DFT results

SrGeN2 in No. 122 was studied in DD-r2SCANH, where its calculated band gap equals 4.54 eV.
La2FeZnO6 in No. 148 (15 GPa) was studied in GGA-PBEsol, where its calculated band gap equals 0.00 eV.
CrPb4 in No. 229 was studied in DFT-LDA (remark: not the ground state), where its density of states within about 0.2 eV of the Fermi level equals 0.618 states/eV per atom, its spin polarisation near the Fermi level equals 47.61 % and its largest spin moment on one atom equals 3.282 μB.
Within HSE03, VNiSi in No. 12 (using the TaNiSi cell parameters) is found to have a calculated band gap of 0.00 eV.
Within HSE12s, GaSc3N3As in No. 156 (remark: doubtful: the cell is unstable against strain in DFT) is found to have an elastic constant C11 of 175.7 GPa, an elastic constant C12 of 85.04 GPa, an elastic constant C13 of 99.12 GPa, an elastic constant C33 of 170.6 GPa and an elastic constant C44 of -34.53 GPa.
HfMo3N4 in I4/mmm was studied in r²SCAN (remark: doubtful), where its formation energy equals -0.58 eV per atom.
Be2PbS3 in No. 164 was studied in SCAN+rVV10, where its formation energy equals -0.54 eV per atom.
Mg2SeTe in R-3m was studied in GGA-PBEsol, where its formation energy equals -1.01 eV per atom.
Within optB88-vdW, ZrTi2SSe5 in Cm is found to have a volume of 23.3 Å³ per atom.
BaAu5 in No. 191 was studied in HSE12s, where its volume equals 22.5 Å³ per atom. In experiments on BaAu5 (P6/mmm), the volume is 21.23 Å³/atom (diffraction).
InPOS3 in No. 1 was studied in HSE (remark: doubtful), where its hole mass (harmonic mean over directions) equals 1.490 m_e.
Within GGA-PBEsol, orthorhombic Ti3Sn (remark: without LO-TO splitting) is found to have a highest zone-center phonon of 282 cm⁻¹.
Within SG4, TiTaGe2 in No. 47 is found to have a volume of 16.0 Å³ per atom.
RbKAuSb in No. 11 was studied in GGA-PBEsol, where its elastic Debye temperature equals 127.2 K.
Within RPA@r2SCAN, TaW2Cr in No. 44 is found to have a formation energy of 0.02 eV per atom.
Ca2BiSb2 in No. 71 was studied in GGA-PBEsol, where its lowest optical phonon at the zone centre (negative if imaginary) equals 47.14 cm⁻¹.
Sr3STe2 in No. 164 was studied in r²SCAN, where its elastic Debye temperature equals 242.5 K.
Co2RhAl3 in No. 123 was studied in r²SCAN, where its lowest optical phonon at the zone centre (negative if imaginary) equals 145.9 cm⁻¹.
V2IrRh5 in No. 139 was studied in r2SCAN+rVV10 (remark: doubtful: it includes the strain energy of another functional's geometry), where its formation energy equals -0.44 eV per atom.
Within SevenNet-l3i5 (machine-learned potential), L1₂-ordered Pt3Ag (+2.4% biaxial strain parallel to (001), zero out-of-plane strain) is found to have an energy relative to the unstrained cell of 21.56 meV/atom and a mean in-plane stress, positive in tension of 8.274 GPa.
In3Al3Sb2As4 in P3m1 (at 2 GPa) was studied in MS0, where its volume equals 27.1 Å³ per atom.
Within GGA-PBEsol, Ag2CaPbBr6 in No. 146 (using the Na2CaPbBr6 cell parameters) (remark: without LO-TO splitting) is found to have a highest zone-center phonon of 160 cm⁻¹.
Ta2WReP4 in No. 187 was studied in rSCAN, where its density of states within about 0.2 eV of the Fermi level equals 0.447 states/eV per atom.
Within r²SCAN, Al2AsSb in No. 160 (ε_[11-20] = +1%, uniaxial) is found to have a mean transverse strain of -0.239 %.
Within GGA-PBEsol, TaRuFeZn in No. 216 is found to have a lowest optical phonon at the zone centre (negative if imaginary) of 174.2 cm⁻¹.
AgZn2AlO4 in No. 121 was studied in GGA-PBEsol, where its shear modulus (Hill average) equals 27.80 GPa, its Young's modulus (Hill average) equals 78.21 GPa, its elastic constant C11 equals 176.5 GPa, its elastic constant C12 equals 141.0 GPa and its elastic constant C13 equals 125.0 GPa.
Mg3ZnS4 in No. 166 was studied in optPBE-vdW, where its formation energy equals -1.38 eV per atom.
Ru3Cu2Al5 in P2/m was studied in r²SCAN, where its phonon-limited resistivity at 300 K equals 11.7 μΩ cm.
Cs2LiInF6 in P-3m1 (+2.25% shear strain between [11-20] and [0001]) was studied in HSE, where its lowest optical phonon at the zone centre (negative if imaginary) equals 38.57 cm⁻¹.
In2GaP3 in I-4m2 (at 4 GPa) was studied in evGW@r2SCAN, where its calculated band gap equals 2.10 eV.
ZrNi5 in No. 65 was studied in GGA-PBEsol, where its lowest optical phonon at the zone centre (negative if imaginary) equals 137.9 cm⁻¹.
Within r²SCAN, NaBiSeTe in No. 160 (remark: doubtful) is found to have a hole mass (harmonic mean over directions) of 0.610 m_e.